GaB₂N₂P (Amm2) was studied in rVV10, where its average volume per atom equals 13.5 A^3/atom.

Within DFT-PBE, YLuH₆O₆ (P6̄) is found to have an average volume per atom of 8.7 A^3/atom.

rocksalt lead monosulfide was studied in DFT-PBE, where its average volume per atom equals 27.5 A^3/atom. Measurements on it find a volume of 25.86 Å³/atom (120 K, diffraction).

PtCu2Al3 (Fmm2) was studied in DFT-PBE, where its average volume per atom equals 14.5 A^3/atom.

ScZn2Te3F (P-6m2) was studied in PET-MAD-S 1.6 (machine-learned potential), where its average volume per atom equals 21.4 A^3/atom.

Within AM05, Pd₃PtGe₂Si₂ (Pm) is found to have an average volume per atom of 15.4 A^3/atom.

ordered Zr₀.₅Ti₀.₅WSi₂ (Pmm2) was studied in DFT (r2SCAN), where its average volume per atom equals 15.6 A^3/atom.

GeSn3C6 (Cm) was studied in PET-MAD-S 1.6 (machine-learned potential), where its average volume per atom equals 16.1 A^3/atom.

InAl3PAs3 (Pm) (-2.4% uniaxial strain along [001]) was studied in DFT-PBEsol, where its average volume per atom equals 23.2 A^3/atom.

W₄Mo₃ (Fmm2) (+2% uniaxial strain along [010]) was studied in PET-MAD-S 1.6 (machine-learned potential), where its average volume per atom equals 16.0 A^3/atom.

Within DFT (r2SCAN), GeSi2C2Sn (P3m1) (+1.6% uniaxial strain along [11-20]) is found to have an average volume per atom of 15.7 A^3/atom.

Within revPBE, hcp Ni (P63/mmc) (-1.5% biaxial strain in the (0001) plane) is found to have an average volume per atom of 10.8 A^3/atom. As measured, unstrained Ni (Fm-3m) has a volume of 10.94 Å³/atom (293 K, diffraction).